Simulation summary

Compound & Symmetry & Case & Theory & Remark & Result & experimental value \\
\hline
Mo2W2Nb & Fmm2, #42 & - & AM05 & - & density of states within about 0.2 eV of the Fermi level 0.471 states/eV per atom & - \\
MoTaGe2Si2 (100) & C2/m, #12 & 16.3-Å-thick slab & GGA-PBEsol & - & work function 4.2 eV & - \\
AlCsBr4 & Pnma, #62 & Br_i^{0} center, supercell size: 24 atoms, reference: pure elements & r2SCAN+D3(BJ) & doubtful: it includes the strain energy of another functional's geometry & formation energy 0.4 eV & - \\
GaAl2InAs3Sb (010) & Cm, #8 & 4.2-Å-thick slab & PET-OMAD-S (machine-learned potential) & - & surface energy 0.5 J/m2 & - \\
SnNiLaH2 & P63/mmc, #194 & - & GGA-PBE & - & formation energy -0.6 eV/atom & - \\
NbMo5 & P2/m & - & PET-MAD-S 1.6 (machine-learned potential) & without LO-TO splitting & highest zone-center phonon frequency 221 cm-1 & - \\
ordered Hg0.5Zn0.5O & P3m1, #156 & - & GGA-PBEsol & - & lattice constant a 3.325 Å; lattice constant c 5.921 Å; density 8.730 g/cm³; mean distance to the nearest neighbour 2.007 Å; shortest distance between two atoms 1.908 Å & - \\
InAgRbCsCl6 & F-43m, #216 & - & HSE06@PBE & - & theoretical band gap 2.3 eV & - \\
TaWSSe3 & P3m1 & neutral Se vacancy (site 1 of 3), 24-atom cell & MS2 & doubtful & density of states within about 0.4 eV of the Fermi level 0.328 states/eV per atom & - \\
rutile GeO2 (110) & - & 6.3-Å-thick slab & PET-OMat-S (machine-learned potential) & - & surface energy 0.6 J/m2 & - \\
Ta2HfSi6 & C222, #21 & - & r²SCAN & - & formation energy -0.5 eV/atom & - \\
SnGeS2Se2 & Pm, #6 & sheet, 1-layer & SCAN & - & theoretical band gap 0.7 eV & - \\
Te2GeO6 & P21/c & - & SevenNet-0 (machine-learned potential) & - & volume 16 Å³/atom & volume 14.81 Å³/atom (293 K, diffraction) \\
Li4Cl3F & Pm-3m & - & AM05 & - & theoretical band gap 5.9 eV & - \\
antifluorite Na2O (111) & - & 16.0-Å-thick slab & WC & doubtful: it includes the strain energy of another functional's geometry & surface energy 0.4 J/m2 & - \\
AuHf2 (001) & I4/mmm, #139 & 17.3-Å-thick slab & GGA-PBEsol & - & work function 4.1 eV & - \\
orthorhombic PtSi (100) & Pnma, #62 & 11.1-Å-thick slab & GGA-PBEsol & - & work function 5.1 eV & PtSi (Pnma): work function 5.4 eV (300 K) \\
Ti2Te2P & R-3m & - & DFT-LDA & - & volume 20 Å³/atom & - \\
Cd5SeTe4 & R3m & (010) surface, 6.9 Å film & GGA-PBEsol & - & electron affinity 3.9 eV & - \\
ordered PbS0.4Se0.6 (100) & I4/mmm, #139 & 4.3-Å-thick slab & GGA-PBE & - & theoretical band gap 1.5 eV & - \\
zinc-blende SnC & F-43m & (110) surface, 7.2 Å film, hydrogen-capped & HSE06@PBE & - & theoretical smallest direct gap 2.864 eV & - \\
Sn2Mn6YGe4 & P-6m2, #187 & - & MACE-MPA-0 (machine-learned potential) & - & transverse speed of sound in a polycrystal 3.038 km/s; elastic Debye temperature 395.4 K & - \\
Al5Ti2 & R-3m, #166 & O_i^{0} center, simulation box of 28 atoms & GGA-PBEsol & - & largest shift of a host atom 0.076 Å & - \\
NbV2B2C & P-3m1, #164 & - & r²SCAN & - & volume 10 Å³/atom & - \\